DFT results

## cubic CoPt [#221]
PBE results
remark: without LO-TO splitting
highest Γ-point phonon frequency: 196 cm^-1

## cubic Ca$_3$SnS [#221]
PBE results
V/N: 30 A^3/atom

## hexagonal HfSiC$_2$ [#186]
SevenNet-l3i5+D3(BJ) (machine-learned potential) results
bulk modulus: 165 GPa

## trigonal K$_4$PtPdC$_4$ [#164]
PBEsol results
ρ$_{calc}$: 3.585 g/cm^3
⟨d$_{NN}$⟩: 2.098 angstrom
a: 5.096 angstrom
cell parameter along the c axis: 10.42 angstrom
K-site bond length averaged over the 9 nearest neighbours: 3.238 angstrom

## rhombohedral LaAlO$_3$ [#167]
r2SCAN results
ρ$_{calc}$: 6.529 g/cm^3
⟨d$_{NN}$⟩: 2.025 angstrom
a: 5.364 angstrom
cell parameter along the c axis: 13.10 angstrom
shortest Al nearest-neighbor distance: 1.901 angstrom
observed: density 6.532 g/cm³ (perovskite, from unit-cell volume), a = 3.791 Å (perovskite, 298 K, pseudo-cubic)

## cubic GeTe [#225]
LDA results
theoretical minimum direct band gap: 0.351 eV

## InTe, two-dimensional (2D) nanosheet
PBE results
average in-plane Young's modulus of the sheet: 19.95 N/m

## monoclinic SnGe$_3$Se$_2$Te$_2$ [#6], (001) biaxial strain, ε = -1%
LDA results
remark: doubtful: the gap is so narrow that the bands may be crossed or inverted
theoretical minimum direct band gap: 0.440 eV

## MoSn3S8 [R-3m]
PET-OMat-S (machine-learned potential) results
ΔH$_f$: -0.4 eV/atom

## fluorite ThO$_2$, (001) biaxial strain, ε = +2%
PBEsol+D3(BJ)-ATM results
softest optical mode frequency at q = 0 (negative if unstable): 267.0 cm^-1
average high-frequency dielectric constant: 4.903
polarization-averaged long-wavelength refractive index: 2.214
birefringence (n$_e$ − n$_o$): -0.036
observed: unstrained ThO2 (Fm-3m): electronic permittivity 4.7 (295 K, infrared ellipsometry); unstrained ThO2 (thorianite, Fm-3m): refractive index 2.2 (at 589 nm)

## rock salt MgO, (111) biaxial strain, ε = +2.4%
HSE06@PBE results
theoretical band gap E$_g$: 5.7 eV
observed: unstrained MgO (rock-salt, Fm-3m): band gap 7.8 eV (approximate)

## orthorhombic NiSi [#59], under uniaxial strain of -0.75% in the [100] direction
TPSS results
average DOS within approximately ±0.2 eV of the Fermi level: 0.271 states/eV per atom
average v$_F$: 5.917 10⁵ m/s
elastic strain energy: 0.207 meV/atom
σ (uniaxial, tension positive): -0.578 GPa